Computed values

CuSb2Te2Tl3 (space group P-4m2, no. 115)
functional: PET-OMAD-S (machine-learned potential)
isotropic shear modulus μ (Hill approximation): 15.05 GPa
E_Hill: 40.24 GPa
elastic stiffness coefficient c11: 66.57 GPa
elastic stiffness coefficient c12: 22.96 GPa
elastic stiffness coefficient c13: 34.82 GPa
elastic stiffness coefficient c33: 52.26 GPa

Y2SbTe (space group P4/mmm), on the lattice of In2SbTe
functional: DFT-HSE06
frequency of the lowest Γ-point optical mode (negative values denote imaginary frequencies): 56.16 cm⁻¹

SrLa2Zn3 (space group P4/mmm)
functional: r2SCAN+SOC
remark: doubtful: it includes the strain energy of another functional's geometry
formation energy per atom: -0.28 eV atom⁻¹

Al4CuPdSc2 (space group Amm2, no. 38)
functional: DFT-PBEsol
K0: 109 GPa

Pd2Si4TaV (space group P4/mmm, no. 123)
functional: DFT (LDA)
DOS within ~0.2 eV of EF: 0.535 states/eV per atom

AsB5N4 (space group Imm2, no. 44)
functional: PET-OMat-S (machine-learned potential)
average volume per atom: 7.2 Å³/atom

NbWSnP (space group Imm2)
functional: DFT-r2SCAN
crystal density: 9.955 g/cm^3
mean nearest-neighbor separation: 2.542 Å
length of lattice vector a: 3.375 Å
lattice parameter b: 3.583 Å
c lattice constant: 11.77 Å
average distance from the Sn site to its 6 nearest neighbors: 2.758 Å

Ba3Ta2O8 (space group R-3m)
functional: DFT-PBEsol
elastic stiffness coefficient c33: 187.5 GPa
elastic stiffness coefficient c44: 19.87 GPa
Poisson's ratio (Hill): 0.348
polycrystalline longitudinal elastic wave velocity vl: 4.022 km s⁻¹
polycrystalline transverse sound velocity: 1.944 km s⁻¹
Debye temperature (elastic): 252.6 K

Hg2PbSe5Zn2 (space group I-4m2, no. 119)
functional: r2SCAN+rVV10
remark: doubtful
electron effective mass m*: 0.14 mₑ

HfNTi2 (space group Cmmm, no. 65)
functional: DFT-PBEsol
formation energy per atom: -1.11 eV atom⁻¹

Heusler NbNi2Sn
functional: GAM
average volume per atom: 14.8 Å³/atom
expt.: volume = 14.58 Å³/atom (diffraction)

Au2Rb2SSe3 (space group Amm2, no. 38)
functional: DFT-HSE06
average volume per atom: 29.9 Å³/atom

MgGa3 (space group P4/mmm)
functional: DFT-PBEsol
remark: without LO-TO splitting
highest-frequency Γ mode without LO–TO splitting: 230 cm⁻¹

Br5Li2NaTl2 (space group Cm, no. 8)
functional: DFT-PBEsol
highest Gamma-point phonon wavenumber of the calculated cell: 321.3 cm⁻¹

α-Sn (space group Fd-3m, no. 227)
functional: DFT-r2SCAN
DOS within ~0.2 eV of EF: 0.030 states/eV per atom

Pt3MoSe2Te6 (space group P3m1)
functional: rVV10
average volume per atom: 25.9 Å³/atom

Ga4S4SeTe (space group Imm2, no. 44)
functional: DFT-r2SCAN
isotropic shear modulus μ (Hill approximation): 22.30 GPa
E_Hill: 53.90 GPa
highest Gamma-point phonon wavenumber of the calculated cell: 390.9 cm⁻¹
mixing energy relative to Ga2S2Te and Ga2S2Se in the I41md structure: 1.587 meV per atom
Poisson's ratio (Hill): 0.209
polycrystalline longitudinal elastic wave velocity vl: 3.887 km s⁻¹

LiNSeTh (space group R-3m, no. 166)
functional: DFT-r2SCAN
length of lattice vector a: 4.076 Å
c lattice constant: 31.92 Å
crystal density: 7.201 g/cm^3
mean nearest-neighbor separation: 2.428 Å

GaMnSi (space group I4/mmm, no. 139)
functional: HISS
elastic stiffness coefficient c33: 338.5 GPa
elastic stiffness coefficient c44: 68.12 GPa
Poisson's ratio (Hill): 0.244
polycrystalline longitudinal elastic wave velocity vl: 6.772 km s⁻¹
polycrystalline transverse sound velocity: 3.938 km s⁻¹
Debye temperature (elastic): 555.0 K

FLuSe (space group P6_3/mmc, no. 194)
functional: TASK
calculated band gap Eg: 3.22 eV

AsCoZr (space group F-43m, no. 216), -2.4% (001) biaxial strain
functional: DFT-HSE06
calculated band gap Eg: 1.86 eV

Ca2HfN4Nb (space group P2/m, no. 10)
functional: BEEF-vdW
DOS within ~0.2 eV of EF: 0.235 states/eV per atom

CuHLi (space group P4/mmm, no. 123)
functional: DFT-PBEsol
DOS within ~0.2 eV of EF: 0.231 states/eV per atom
mean Fermi velocity ⟨vF⟩: 8.223 10⁵ m/s
isotropic shear modulus μ (Hill approximation): 33.33 GPa
E_Hill: 86.27 GPa
elastic stiffness coefficient c11: 144.6 GPa
elastic stiffness coefficient c12: 81.44 GPa

Cl4Cs2I2Te (space group I4/mmm, no. 139), P = 4.5 GPa
functional: r2SCAN+D3(BJ)-ATM
frequency of the lowest Γ-point optical mode (negative values denote imaginary frequencies): 33.42 cm⁻¹
mean electronic dielectric constant ε∞: 5.147
mean long-wavelength refractive index: 2.269

NaRbTe (space group F-43m, no. 216)
functional: LMBJ
electron effective mass m*: 0.40 mₑ

Cr4TaTi (space group F-43m, no. 216), -1% (110) biaxial strain
functional: DFT-r2SCAN
DOS within ~0.2 eV of EF: 0.558 states/eV per atom
strain energy Es: 3.139 meV per atom
mean in-plane normal stress in the tension-positive convention: -3.779 GPa

Na2S4SiZn (space group I-4, no. 82)
functional: mBEEF
formation energy per atom: -1.11 eV atom⁻¹

Ru2GeSn (space group P4/mmm)
functional: DFT-HSE06
average volume per atom: 14.8 Å³/atom

tetragonal perovskite O3RuSr (space group I4/mcm, no. 140), -1% (110) biaxial strain
functional: DFT-HSE06
calculated band gap Eg: 0.00 eV
expt.: unstrained O3RuSr (Pnma): band gap = 0 eV (a metal, no gap)

GaSrZn (space group Imm2, no. 44)
functional: r2SCAN+D3(BJ)+SOC
formation energy per atom: -0.43 eV atom⁻¹

La3CoSb (space group Pm-3m)
functional: HISS
calculated band gap Eg: 0.00 eV

MoTa5 (space group Cmmm, no. 65)
functional: PBEsol+DMFT
max. long-lived d moment (PM state): 0.050 μ_B
max. instantaneous d moment: 1.720 μ_B
quasiparticle mass renormalisation: 1.011